Within DFT (PBEsol), a (100)-oriented Nb2Te3 surface (C2/m, No. 12) (18.6 Å slab) is found to have a density of states within about 0.2 eV of the Fermi level of 0.573 states/eV per atom.
Within HSE06+D3(BJ), a neutral H interstitial in Nb2Te (P4/nmm) (24-atom cell) is found to have a density of states within about 0.4 eV of the Fermi level of 0.528 states/eV per atom.
a (110)-oriented iron monosilicide surface (Pm-3m, No. 221) (9.7 Å slab) was studied in DFT-LDA, where its density of states within about 0.2 eV of the Fermi level equals 0.579 states/eV per atom.
NaRhS2 (P-3m1, No. 164) was studied in HSE12s, where its elastic constant C44 equals 30.55 GPa, its Poisson's ratio (Hill average) equals 0.269, its longitudinal speed of sound in a polycrystal equals 5.475 km/s, its transverse speed of sound in a polycrystal equals 3.080 km/s and its elastic Debye temperature equals 392.2 K.
Nb5Mo4 (I4/mmm) was studied in SevenNet-l3i5 (machine-learned potential), where its elastic constant C44 equals 21.82 GPa, its Poisson's ratio (Hill average) equals 0.430, its longitudinal speed of sound in a polycrystal equals 5.203 km/s, its transverse speed of sound in a polycrystal equals 1.823 km/s and its elastic Debye temperature equals 239.4 K.
A neutral vacancy on the Pt sublattice (VPt) (next to 5 Pt, 4 Sc and 3 Si) in Pt7Sc3Si4 (P-1, No. 2) (28-atom supercell, elemental reference states) was studied in r2SCAN meta-GGA, where its formation energy equals 2.12 eV.
Within r2SCAN meta-GGA, a neutral vacancy on the Sc sublattice (VSc) (site 3 of 3) in InN8Sc6Y (P4/mmm, No. 123) (periodic cell with 32 atoms) (remark: doubtful: the moment doesn't fit the electron count, so bands are partly filled on this k-mesh) is found to have a net spin moment of the cell of 2.482 μB and a largest spin moment on one atom of 0.263 μB.
Within SOGGA, BaLaCuO4 (I4mm) is found to have a density of states within about 0.4 eV of the Fermi level of 0.284 states/eV per atom.
F7InKTl (Amm2, No. 38) was studied in vdW-DF2 (remark: doubtful: it includes the strain energy of another functional's geometry), where its formation energy equals -2.44 eV/atom.
Within HSE06 hybrid DFT, a neutral vacancy on the Ti sublattice (VTi) (site 2 of 2) in Cr3HfN6Ti2 (P3m1, No. 156) (48-atom supercell, elemental reference states) (remark: doubtful: it includes the strain energy of another functional's geometry) is found to have a formation energy of 2.99 eV.
A neutral Zr antisite on the In site (ZrIn) in In2Ni3PdZr2 (P-4m2, No. 115) (periodic cell with 32 atoms) was studied in r2SCAN meta-GGA, where its largest shift of a host atom equals 0.171 Å.
Within r2SCAN meta-GGA, a (0001)-oriented OSc6Sn2 surface (P-3m1, No. 164) (15.3 Å slab) is found to have a surface energy of 1.30 J/m2.
A neutral Ta-on-Mo antisite (next to 4 Mo and 4 Ta) in Ta2Mo3 (R-3m) (35-atom cell) was studied in MS-PBEl, where its density of states within about 0.4 eV of the Fermi level equals 0.518 states/eV per atom.
Within r2SCAN+D3(BJ)-ATM, a (010)-oriented Mg2O3Zn surface (Ama2, No. 40) (11.9 Å slab) is found to have an ionization potential of 5.81 eV.
LaLi2NaP2 (P-3m1, No. 164) was studied in DFT (PBEsol), where its elastic constant C13 equals 26.11 GPa, its elastic constant C33 equals 83.21 GPa, its elastic constant C44 equals 49.06 GPa, its Poisson's ratio (Hill average) equals 0.173, its longitudinal speed of sound in a polycrystal equals 5.657 km/s and its transverse speed of sound in a polycrystal equals 3.558 km/s.
Within PBEsol+D3(BJ), a 2D form of copper peroxide (R-3m, No. 166) (4L) is found to have a density of states within about 0.2 eV of the Fermi level of 1.056 states/eV per atom.
Sb substituting for Te in PtTe2 (P-3m1) (1 in 18) was studied in PBEsol+SOC, where its density of states within about 0.4 eV of the Fermi level equals 0.399 states/eV per atom.
A Br substitutional on S (BrS) (site 2 of 3) in BeS3Se3Zn5 (Cm, No. 8) (1 in every 9 substituted) was studied in DFT (PBEsol) (remark: doubtful: it relaxed to a cell whose proportions differ from the given one's by over 8%), where its substitution energy equals 1.95 eV.
Within DFT (PBEsol), a (11-20)-oriented Rb2S4ScY surface (P-3m1, No. 164) (3.9 Å slab) is found to have a surface energy of 0.42 J/m2.
a (001)-oriented BaCa2Sn surface (Cmcm, No. 63) (13.5 Å slab) was studied in DFT (PBEsol), where its work function equals 2.40 eV.
Within MACE-MPA-0 (machine-learned potential), InLuNi (P-62m, No. 189) is found to have a formation energy of -0.51 eV/atom.
Within SOGGA, Hf2Te (C2/m, No. 12) is found to have a calculated band gap of 0.00 eV.
A neutral vacancy on the Bi sublattice (VBi) (6-fold site) in Ba3Bi4Sc2 (C2/m, No. 12) (27-atom supercell, elemental reference states) was studied in N12 (remark: doubtful: it includes the strain energy of another functional's geometry), where its formation energy equals 1.75 eV.
Within HISS, a (010)-oriented BeSeTe3Zn3 surface (Cm, No. 8) (4.1 Å slab) is found to have a calculated band gap of 4.12 eV.
Within optB88-vdW, a slab cut parallel to the (110) plane of CoPdTiZr (thickness t ≈ 8 Å (ordered-cell indices), Ni substitution at the outermost Co sites) is found to have a work function of 3.57 eV.
N substituting for Se in a sheet of SbSeCl (1 in 10) was studied in DFT (PBEsol), where its lattice constant a equals 3.909 Å, its lattice constant b equals 13.18 Å, its height between the outermost atoms equals 3.608 Å, its mean distance from the doped site to its 3 nearest neighbours equals 2.085 Å and its change in area per atom equals -2.133 %.
As substituting for S (next to 2 Cd and 2 Zn) in CdZn3S4 (P-4m2) (6.25% As) was studied in DFT (PBEsol), where its calculated widest gap near the Fermi level equals 1.124 eV and its calculated gap between filled and empty levels equals 0.000 eV. Measurements on Cd0.25Zn0.75S (alloy, P63mc) find a band gap of 3.2 eV (film, optical absorption).
A Sb substitutional on Sn (SbSn) in Au4Mg3Sn (Im-3m, No. 229) (1 in every 4 substituted) was studied in PET-OMAD-S (machine-learned potential), where its substitution energy equals 0.45 eV.
Sc6Te5 (C2/m, No. 12) was studied in HSE06 hybrid DFT, where its calculated band gap equals 0.00 eV.
Within r2SCAN meta-GGA, a neutral vacancy on the Zn sublattice (VZn) (site 2 of 2) in CuGaSe4Zn2 (R3m, No. 160) (periodic cell with 32 atoms) is found to have a mean outward shift of the defect site's first shell of neighbours of -0.169 Å and a largest shift of a host atom of 0.213 Å.
Al2GaIn3P6 (Cm, No. 8) was studied in PET-OMAD-S (machine-learned potential), where its bulk modulus equals 73 GPa.
Within DFT (PBEsol), a neutral Cr vacancy in MnCr2Se4 (P-1) (28-atom cell, from the pure elements) is found to have a formation energy of 1.29 eV.